Tb3Ni13B2 (P6/mmm): calculated and measured properties

Volume
- lab: 12.86 Å³/atom (diffraction)
- calculated, DFT-r2SCAN: 12.52 Å³/atom
- calculated, r2SCAN+rVV10: 12.38 Å³/atom
- calculated, DFT-PBE: 12.79 Å³/atom

Lattice constant a
- lab: 4.954 Å (diffraction)
- lab: 4.939 Å (298 K)
- calculated, DFT-PBE: 4.942 Å

Lattice constant c
- lab: 10.893 Å (298 K)
- lab: 10.911 Å (298 K)
- lab: 10.887 Å (diffraction)
- calculated, DFT-PBE: 10.89 Å